Computed values

## Cu₂CoO₄ (Fd3̄m)
DFT-r2SCAN results
computed bandgap energy: 0.00 eV

## AcGaO₃ (Pm3̄m)
GW (G0W0 from r2SCAN) results
computed bandgap energy: 5.50 eV

## Ba₂Ca₂Sb₂O (I4/mmm)
G0W0 with spin-orbit coupling results
computed bandgap energy: 1.16 eV

## Rb2P2S6 (Immm)
r2SCAN+rVV10 results
computed bandgap energy: 1.98 eV

## SrIr₄B₄ (P4₂/n)
DFT-PBEsol results
computed bandgap energy: 0.00 eV

## Tl₂BaTe₂ (P3̄m1)
r2SCAN+rVV10 results
computed bandgap energy: 1.61 eV

## BeGeAs₂ (I4̄2d)
GW (G0W0 from HSE06) results
computed bandgap energy: 1.66 eV

## SiTe (Fm-3m)
r2SCAN+rVV10 results
computed bandgap energy: 0.00 eV
experiment: SiTe (amorphous): optical gap = 1.24 eV (mobility edge to mobility edge transition, pump-probe reflectivity)

## Magnéli phase V₄O₇
DFT-HSE06 results
computed bandgap energy: 2.13 eV
experiment: band gap = 0.15 eV

## SrCa₂(CO₃)₃ (P31c)
DFT-HSE06 results
computed bandgap energy: 6.54 eV

## Ba₃(PSe₄)(PO₄) (P1̄)
DFT-HSE06 results
computed bandgap energy: 2.34 eV

## Ag2HgGeSe4 (I-42m)
DFT-HSE06 results
computed bandgap energy: 0.49 eV

## Ca₂HgAs₂ (Cmc2₁)
r2SCAN+rVV10 results
computed bandgap energy: 0.64 eV

## KAg₉Al₂ (I4₁/amd)
DFT-HSE06 results
computed bandgap energy: 0.00 eV

## Ta3Al2Si4 (Fddd)
DFT-r2SCAN results
computed bandgap energy: 0.00 eV

## HgNb₂O₆ (C2/m)
DFT-HSE06 results
computed bandgap energy: 3.62 eV

## NaC₂H₃N₄·2H₂O (Pnma)
r2SCAN+rVV10 results
computed bandgap energy: 5.31 eV

## FeSi-type RuSi, start: r²SCAN
GW (G0W0 from r2SCAN) results
computed bandgap energy: 0.44 eV
experiment: band gap = 0.26 eV (electrical transport)

## Na₂Sn₂Se₃ (I2₁3)
DFT-HSE06 results
computed bandgap energy: 1.27 eV

## Ti₅Fe₄Sb₄ (R3m)
DFT-r2SCAN results
computed bandgap energy: 0.00 eV

## LiBi₄Nb₃O₁₄ (C2/c)
DFT-r2SCAN results
computed bandgap energy: 3.20 eV
experiment: band gap = 3.0 eV

## Rb₂VO₃ (Cmcm)
DFT-HSE06 results
computed bandgap energy: 3.45 eV

## BaSiO₃ (P1̄)
DFT-HSE06 results
computed bandgap energy: 5.94 eV

## Mg₂Al₂SiO₅(OH)₄ (P2₁)
DFT-HSE06 results
computed bandgap energy: 7.20 eV

## defect chalcopyrite ZnGa₂Te₄
G0W0 with spin-orbit coupling results
computed bandgap energy: 1.81 eV
experiment: band gap = 1.35 eV (defect chalcopyrite, 298 K, structure assignment uncertain)

## NaSi₂N₃ (Cmc2₁)
DFT-HSE06 results
computed bandgap energy: 5.81 eV

## MnAsO₄ (P2₁/c)
r2SCAN+U results
computed bandgap energy: 1.38 eV

## Sr₂SnS₄ (Ama2)
DFT-HSE06 results
computed bandgap energy: 3.59 eV

## Ti₅TaCo₄ (P4/mmm)
DFT-r2SCAN results
computed bandgap energy: 0.00 eV

## MgO
r2SCAN+U results
computed bandgap energy: 5.68 eV
experiment: band gap = 7.5 eV (rocksalt, approximate value)

## Hg₃Bi₄Sb₂ (P3̄m1)
DFT-HSE06 results
computed bandgap energy: 0.00 eV

## AgZn₂AlTe₄ (I4̄2m)
DFT-HSE06 results
computed bandgap energy: 2.01 eV